Simulation summary

We ran PET-MAD-S 1.6 (machine-learned potential) on Na3H2F (space group P-3m1, No. 164) and found that its GH is 25.12 GPa, its aggregate Young's modulus Y (VRH) is 57.99 GPa, its elastic stiffness constant C11 is 61.64 GPa, its elastic stiffness constant C12 is 10.42 GPa, its elastic stiffness constant C13 is 11.74 GPa and its elastic stiffness constant C33 is 60.46 GPa.
We ran r2SCAN on ZnMg4S2Te3 (space group Imm2, No. 44) and found that its mean clamped-ion dielectric constant is 5.021 and its zero-frequency electronic refractive index (directional average) is 2.241.
When HfRu2Ge (space group Fm-3m) is calculated with optB88-vdW, the calculated Eg is 0.00 eV.
When CoIrNb (space group P6_3/mmc, No. 194) is calculated with HSE06, the ΔHf is -0.27 eV atom⁻¹.
When WKCsO2F4 (space group Cm, No. 8) (+3% (001) biaxial strain) is calculated with rev-vdW-DF2, the atomic volume is 18.5 Å³ per atom.
We ran LDA on CoMnRhTi3 (space group I4/mmm, No. 139) and found that its magnetic moment per atom is 0.00 μ_B/atom.
When LaCaNaBr6 (space group P3, No. 143) (lattice parameters set to NaSrLaBr6 values) is calculated with PBEsol, the lowest zone-center optical phonon frequency (negative if imaginary) is 48.37 cm-1, the mean clamped-ion dielectric constant is 4.185, the zero-frequency electronic refractive index (directional average) is 2.046 and the refractive index difference ne − no is 0.048.
When Li2ClI (space group I-42d, No. 122) (-3% (001) biaxial strain) is calculated with PBEsol, the lowest zone-center optical phonon frequency (negative if imaginary) is 50.34 cm-1, the mean clamped-ion dielectric constant is 3.067, the zero-frequency electronic refractive index (directional average) is 1.751 and the refractive index difference ne − no is 0.013.
We ran revTPSS on WCrMo (space group Fmm2) and found that its DOS near EF (about ±0.4 eV) is 0.662 states/eV per atom.
When AuPt2Ca3 (space group P4/mmm, No. 123) is calculated with LDA+SOC, the DOS near EF (about ±0.2 eV) is 0.377 states/eV per atom.
We ran HSE06 on ZnBaOSe (space group P6_3mc, No. 186) and found that its calculated smallest valence-to-conduction band gap at the same k-point is 3.086 eV.
When CsLi2Bi (space group Pmmn) is calculated with PBEsol+SOC, the atomic volume is 32.5 Å³ per atom.
When BaSeI (space group C2/m, No. 12) is calculated with evGW@r2SCAN, the calculated Eg is 2.90 eV.
When La2SrTe2F4 (space group I4/mmm, No. 139) is calculated with BLYP, the orientationally averaged effective hole mass (harmonic average) is 0.543 m_0.
When moganite (silicon(IV) oxide) (space group C2/c, No. 15) is calculated with non-SCC DFTB (tight binding), the atomic volume is 12.5 Å³ per atom. When it is measured, the volume is 12.67 Å³/atom (298 K, diffraction).
When AlGa2In (space group R-3m, No. 166) is calculated with r2SCAN, the in-plane ρ0 × λ (⊥ c) is 6.575 10⁻¹⁶ Ω m² and the ρ0 × λ (∥ c) is 6.385 10⁻¹⁶ Ω m².
We ran SCAN+rVV10 on Al2BAs3 (space group I-4m2, No. 119) (-1.5% (001) biaxial strain) and found that its atomic volume is 19.2 Å³ per atom.
We ran LDA on CaSrSi (space group P4_2/mmc, No. 131) and found that its atomic volume is 31.7 Å³ per atom. Measurements on CaSrSi (Pnma) find a volume of 30.63 Å³/atom (diffraction).
We ran PET-OMat-S (machine-learned potential) on Al2BP3 (space group P3m1) (+3% uniaxial strain along [0001]) and found that its E_strain is 9.446 meV/atom and its tension-positive uniaxial stress is 5.710 GPa.
We ran MACE-MPA-0 (machine-learned potential) on Al4InSb5 (space group I-4, No. 82) and found that its GH is 22.88 GPa, its aggregate Young's modulus Y (VRH) is 59.47 GPa, its elastic stiffness constant C11 is 75.06 GPa, its elastic stiffness constant C12 is 33.95 GPa, its elastic stiffness constant C13 is 39.51 GPa and its elastic stiffness constant C33 is 68.68 GPa.
We ran BEEF-vdW on PbAgKF6 (space group P312, No. 149) and found that its ΔHf is -2.11 eV atom⁻¹.
When GaAuSSe (space group P6_3mc, No. 186) (lattice parameters set to InGaSSe values) is calculated with HSE06+D3(BJ), the calculated Eg is 0.00 eV.
When ZnCuIr2 (space group P4mm, No. 99) is calculated with HSE06, the elastic stiffness constant C13 is 152.2 GPa, the elastic stiffness constant C33 is 205.8 GPa, the elastic stiffness constant C44 is 108.3 GPa, the polycrystalline Poisson's ratio ν (Hill average) is 0.281, the polycrystalline P-wave velocity is 4.591 km s⁻¹ and the speed of sound (shear waves, polycrystal) is 2.532 km s⁻¹.
When AlMoV4 (space group P4/mmm, No. 123) is calculated with HISS, the atomic volume is 13.6 Å³ per atom.